| Formula | Symmetry | System | Method | Remark | Result | measured |
|---|---|---|---|---|---|---|
| NbTi<sub>5</sub>C<sub>2</sub>N<sub>2</sub> | C2 | - | MACE-MPA-0 (machine-learned potential) | - | Voigt–Reuss–Hill shear modulus 107.1 GPa; Young's modulus (Voigt–Reuss–Hill average) 276.6 GPa; ν<sub>H</sub> 0.291; polycrystalline longitudinal sound velocity 8.186 km/s; speed of sound (shear waves, polycrystal) 4.444 km/s; elastic Debye temperature θ<sub>D</sub> 649.0 K | - |
| Sr<sub>2</sub>ZrTiO<sub>6</sub> | P4/mmm | - | PBE0 | - | calculated E<sub>g</sub>^dir 4.787 eV | - |
| Ti<sub>2</sub>NbN<sub>3</sub> | Cmmm | - | vdW-DF-cx | - | volume per atom 9.9 Å³ per atom | - |
| NaYS<sub>2</sub> (sodium yttrium sulfide) | R-3m | - | GGA-PBE | - | a-axis lattice constant 3.983 Å; cell length c 20.04 Å; density ρ 3.185 g/cm³; mean NN distance 2.799 Å | a = 3.968, c = 19.89 Å (powder, diffraction) |
| MnS<sub>2</sub> (manganese disulfide) | Pa-3 | ferromagnetic (111) planes stacked antiferromagnetically | LDA | - | magnetic moment 0.00 μB per atom | - |
| GePb<sub>3</sub> | P-4m2 | 2 GPa | GGA-PBE | - | volume per atom 36.3 Å³ per atom | - |
| Ba<sub>2</sub>HfPbO<sub>6</sub> | P4/mmm | - | GGA-PBEsol | - | density ρ 8.377 g/cm³; mean NN distance 2.260 Å; a-axis lattice constant 4.220 Å; cell length c 8.420 Å; Hf-site bond length averaged over the 6 nearest neighbours 2.087 Å | - |
| CaSrHf2O6 | Pmm2 | - | GGA-PBE | - | density ρ 6.746 g/cm³; mean NN distance 2.144 Å; a-axis lattice constant 4.118 Å; lattice parameter b 8.237 Å; cell length c 4.214 Å; Ca-site bond length averaged over the 12 nearest neighbours 2.918 Å | - |
| HgGeO₃ | R32, no. 155 | (0001) plane strained biaxially by -3% | GGA-PBEsol | - | perpendicular strain ε<sub>⊥</sub> along the (0001) normal 2.846 % | - |
| dolomite-type CaB<sub>2</sub>SnO<sub>6</sub> | - | 6 GPa | GGA-PBEsol | - | volume per atom 10.5 Å³ per atom | CaB2SnO6 (R-3) at ambient pressure: volume 10.96 Å³/atom (diffraction) |
| portlandite (CaH<sub>2</sub>O<sub>2</sub>) | - | +0.75% (0001) biaxial strain | PBE0 | - | calculated E<sub>g</sub>^dir 6.691 eV | - |
| CoAgCuAl | I-4m2 | -1% (001) biaxial strain | GGA-PBEsol | - | density of states within about 0.4 eV of the Fermi energy 0.886 states/eV per atom; largest atomic spin magnetic moment 0.889 Bohr magnetons; energy difference ΔE with respect to the unstrained lattice 1.245 meV per atom; mean in-plane stress σ<sub>∥</sub> (positive = tensile) -1.494 GPa | - |
| HfTiN<sub>2</sub> | P-6m2 | - | GGA-PBEsol | - | a-axis lattice constant 3.035 Å; cell length c 5.235 Å; density ρ 10.12 g/cm³; mean NN distance 2.171 Å | - |
| Ga<sub>4</sub>SbAs<sub>3</sub> | P-43m | - | GGA-PBEsol | - | compression modulus 63 GPa | - |
| TaTe4 | P4/mcc | - | GGA-PBEsol | - | enthalpy of formation -0.26 eV atom⁻¹ | - |
| BrF3 | Cmc21 | +1% biaxial strain in the (001) plane | PBE+D3(BJ) | - | average electron effective mass 1.52 m_0 | - |
| MoSiC<sub>2</sub> | P3m1 | +1.5% (11-20) biaxial strain | PET-MAD-S 1.6 (machine-learned potential) | - | energy difference ΔE with respect to the unstrained lattice 6.835 meV per atom; mean in-plane stress σ<sub>∥</sub> (positive = tensile) 6.442 GPa | - |
| B<sub>4</sub>PN<sub>3</sub> | P-43m | - | GGA-PBE | - | average electron effective mass 0.35 m_0 | - |
| Ge<sub>5</sub>SiN<sub>8</sub> | I-4 | - | GLLB-SC | - | average electron effective mass 0.26 m_0 | - |
| WMoN<sub>2</sub> | Cc | +1% (010) biaxial strain | r²SCAN | - | longest center-to-vertex distance in the Mo coordination polyhedron 2.267 Å; perpendicular strain ε<sub>⊥</sub> along the (010) normal -0.851 % | - |
| B<sub>2</sub>NP | Cm | - | GFN1-xTB (tight binding) | - | polycrystalline longitudinal sound velocity 12.18 km/s; speed of sound (shear waves, polycrystal) 7.534 km/s; elastic Debye temperature θ<sub>D</sub> 1195 K | - |
| Zr<sub>3</sub>MnO<sub>8</sub> | Fmm2 | - | PBE+U | - | volume per atom 11.2 Å³ per atom | - |
| wurtzite GaN | P63mc | - | GGA-PBEsol | without LO-TO splitting | top zone-centre optical mode 675 cm-1 | highest zone-centre phonon 692 cm⁻¹ (300 K, inelastic x-ray scattering) |
| W | Im-3m | - | r²SCAN | - | elastic constant C<sub>44</sub> 146.7 GPa; ν<sub>H</sub> 0.292; polycrystalline longitudinal sound velocity 5.291 km/s; speed of sound (shear waves, polycrystal) 2.868 km/s; elastic Debye temperature θ<sub>D</sub> 380.2 K | C44 151 GPa (bcc, single crystal, 298 K), Poisson's ratio 0.28 (bulk), longitudinal speed of sound 5180 m/s, or 5.18 km/s (298 K, annealed), transverse speed of sound 2.87 km/s (bcc), Debye temperature 310 K (approximate value) |
| pyrite-type CdS<sub>2</sub> | - | +1% strain applied along the [111] axis | GGA-PBEsol | - | a-axis lattice constant 6.293 Å; density ρ 4.706 g/cm³; mean NN distance 2.278 Å; shortest Cd–X distance (X in the first shell) 2.678 Å; longest center-to-vertex distance in the Cd coordination polyhedron 2.687 Å; mean transverse strain ε<sub>trans</sub> -0.330 % | unstrained CdS2 (Pa-3): a = 6.303 Å (powder) |
| TiNbMo<sub>2</sub> | Imm2 | +1.6% (001) biaxial strain | GGA-PBEsol | - | density of states within about 0.2 eV of the Fermi energy 0.926 states/eV per atom; energy difference ΔE with respect to the unstrained lattice 6.600 meV per atom; mean in-plane stress σ<sub>∥</sub> (positive = tensile) 4.054 GPa | - |
| B1 cesium iodide | - | +3% (001) biaxial strain | GGA-PBE | - | average electron effective mass 0.36 m_0 | unstrained CsI (CsCl type, Pm-3m): electron mass 0.96 m_e (polaron mass) |
| InS (indium monosulfide) | P6<sub>3</sub>/mmc | - | PET-OMat-S+D3(BJ) (machine-learned potential) | - | volume per atom 26.3 Å³ per atom | InS (Pnnm): volume 23.29 Å³/atom (diffraction) |
| 1T-titanium diselenide | - | -1.6% (0001) biaxial strain | LDA+SOC | - | density of states within about 0.2 eV of the Fermi energy 0.338 states/eV per atom; mean Fermi speed 4.466 10⁵ m/s | - |
| Ta<sub>2</sub>NbN<sub>3</sub> | P-6 | - | PET-OMat-S (machine-learned potential) | - | lowest zone-centre optic mode frequency (negative when imaginary) 155.3 cm-1 | - |
| Mg<sub>3</sub>NiSi<sub>4</sub>O<sub>12</sub> | C2 | - | PBE+U | - | magnetic moment 0.10 μB per atom | - |
| SbTeI (antimony telluroiodide) | P2<sub>1</sub>/c | - | PET-OMAD-S (machine-learned potential) | doubtful: it includes the strain energy of another functional's geometry | enthalpy of formation -0.26 eV atom⁻¹ | SbTeI (C2/m): formation enthalpy -55.9 kJ/mol (at 298 K, by electromotive force measurements) |